Experiment gives bulk SnO (P4/nmm) a smallest direct gap of 2.27 eV.
Task: estimate the PBE+D3(BJ) result for an ultrathin sheet of tetragonal SnO (2 layers).
Answer: calculated Eg^dir 2.193 eV

Measurements on HfTiO4 (orthorhombic alpha-PbO2 type, disordered, Pbcn) find a formation enthalpy of -2034 kJ/mol (powder, 298 K, oxide-melt solution calorimetry with tabulated oxide enthalpies).
Task: estimate the DFT-PBE result for orthorhombic HfTiO₄ (#18) (remark: doubtful: it includes the strain energy of another functional's geometry).
Answer: E_f -3.27 eV per atom

Q: What does DFT-PBEsol give for a (110) film of InAs (about 11 Å thick)?
A: The electron affinity (EA) is 4.25 eV.

Task: estimate the RPBE result for rhombohedral InPb(112̄0) (#166) (3.5 Å film) (remark: doubtful: it includes the strain energy of another functional's geometry).
Answer: surface energy γ 0.32 J/m²

Task: estimate the DFT (r2SCAN) result for monoclinic RuNiGe₂(001) (#4) (9.5 Å film).
Answer: surface energy γ 1.94 J/m²

Q: What does WC give for an In substitutional on Al (site 2 of 2) in monoclinic SrCaAl₄Si₄ (#10) (12.5% In)?
A: The near-Fermi-level density of states (DOS, window half-width ≈ 0.4 eV) is 0.147 states/eV per atom.

Q: What does DFT-PBE give for a neutral Mo monovacancy (site 2 of 2) in hexagonal Mo₃CrN₄ (#187) (32-atom cell) (remark: doubtful)?
A: The near-Fermi-level density of states (DOS, window half-width ≈ 0.4 eV) is 0.533 states/eV per atom.

Q: What does DFT-PBEsol give for a neutral Ti monovacancy in monoclinic TiZnTe₄ (#10) (24-atom cell)?
A: The mean outward NN displacement Δr around the defect is 0.241 Å and the largest host-atom relaxation distance is 0.620 Å.

Task: estimate the DFT (LDA) result for Cl substituting for Te (site 2 of 6) in InSb3Te6 (R3m) (1 in 24) (remark: doubtful).
Answer: near-Fermi-level density of states (DOS, window half-width ≈ 0.4 eV) 0.214 states/eV per atom

Q: What does vdW-DF-C09 give for a neutral O monovacancy in layered LiCoO₂ (28-atom cell, from the pure elements) (remark: doubtful: it includes the strain energy of another functional's geometry)?
A: The defect formation enthalpy ΔHf is 3.88 eV.

Q: What does DFT-PBE give for monoclinic YNbO₄ (#13)?
A: The directionally averaged hole effective mass (harmonic mean) is 1.795 m_0.

Q: What does PET-OMat-S+D3(BJ) (machine-learned potential) give for a neutral Te monovacancy (site 1 of 2) in trigonal In₄Te₂SeS (#156) (32-atom cell, from the pure elements)?
A: The defect formation enthalpy ΔHf is 1.76 eV.

Task: estimate the DFT-PBE result for a Pb substitutional on Sb in hexagonal Hf₃Sb (#194) (1 in 6).
Answer: near-Fermi-level density of states (DOS, window half-width ≈ 0.4 eV) 0.986 states/eV per atom

Task: estimate the PET-MAD-S 1.6+D3(BJ) (machine-learned potential) result for tetragonal Ga₂SbBi(110) (#122) (4.5 Å film).
Answer: surface energy γ 0.51 J/m²

Task: estimate the PBEsol+D3 result for Si substituting for Sb in rhombohedral SbI3 (R-3) (under -0.5% of biaxial strain in the (0001) plane, 1 in 8) (remark: doubtful: it includes the strain energy of another functional's geometry).
Answer: ΔE_sub 0.84 eV

Q: What does DFT (r2SCAN) give for the (11-20) surface of Al2AsSb (P3m1) (8.4 Å film)?
A: The average nearest-neighbor distance is 2.484 Å, the height difference between the highest and lowest nuclei in the film is 7.179 Å and the smallest interatomic separation is 2.405 Å.

Task: estimate the DFT-PBE result for rhombohedral TiGaO₃ (#161).
Answer: near-Fermi-level density of states (DOS, window half-width ≈ 0.4 eV) 0.526 states/eV per atom, electron spin polarization in an energy window around EF 92.99 % and largest single-site spin moment (m_max) 0.880 Bohr magnetons

Q: What does DFT-PBE give for orthorhombic Mo₂AsP (#26)?
A: The E_f is -0.39 eV per atom.

In the lab, the (110) surface of ZnSe (F-43m) shows a surface energy of 0.6 J/m² ((110) face, fracture energy, fracture experiments).
Q: What does DFT-PBEsol give for the (110) surface of zinc-blende ZnSe (F-43m) (10.0 Å film)?
A: The surface energy γ is 0.42 J/m².

Task: estimate the DFT (r2SCAN) result for neutral Ga on the Ti site in cubic TiGa₃ (#221) (32-atom cell, Ga-rich) (remark: doubtful).
Answer: defect formation enthalpy ΔHf 1.07 eV

Q: What does DFT-PBE give for a Co substitutional on Fe in rhombohedral FePd (#166) (1 in 16)?
A: The ΔE_sub is 0.02 eV.

Q: What does DFT-PBE give for the (100) surface of Sr2ZrSnO6 (P4/mbm) (5.8 Å film)?
A: The electron affinity (EA) is 2.75 eV.

Q: What does DFT (r2SCAN) give for cubic Al₄Sb₃As (#215)?
A: The CBM effective mass is 0.18 m_0.

Task: estimate the DFT-PBEsol result for orthorhombic SrMgHfTiO₆ (#47).
Answer: maximum zone-centre vibrational frequency of the computational cell 867.7 cm-1